Simulation summary

PbSnSTe [R3m], (11-20) surface, 4.3 Å film / WC / electron affinity 3.4 eV
hafnium(IV) nitride [I4̄3d, no. 220] / DFT (r2SCAN) / bulk modulus 149 GPa; vs observed: Hf3N4 (cubic (c-Hf3N4), I-43d): bulk modulus = 227 GPa
Bi3Sb3SeTe8 [P1], neutral Sb-on-Bi antisite (site 2 of 3), 30-atom cell, from the pure elements / PET-MAD-S 1.6+D3(BJ) (machine-learned potential) / defect formation energy 0.4 eV
ZnCr2O4 [I41/amd], F substituting for O, 1 in 16 / TPSS (remark: doubtful: it includes the strain energy of another functional's geometry) / substitution energy 1.3 eV
alpha-quartz silica [P3₁21, no. 152] / PBE0@PBE / calculated smallest direct gap 8.604 eV; vs observed: SiO2 (P42/mnm): optical gap = 8.75 eV (single crystal, 290 K, optical absorption threshold)
Zn3TeN4 [Pmn21] / PET-OMat-S (machine-learned potential) / elastic Debye temperature 481.8 K
NbRuAl₂ [I4̄m2, no. 119], ruthenium-site platinum (Pt_{Ru}), substituted fraction x = 1/8 / DFT-PBEsol / substitution energy -0.5 eV
PdSeS [P2₁/c, no. 14], neutral selenium vacancy (V_{Se}), relative to the pure elements, supercell of 24 atoms / PW91 (remark: doubtful: it includes the strain energy of another functional's geometry) / defect formation energy 1.1 eV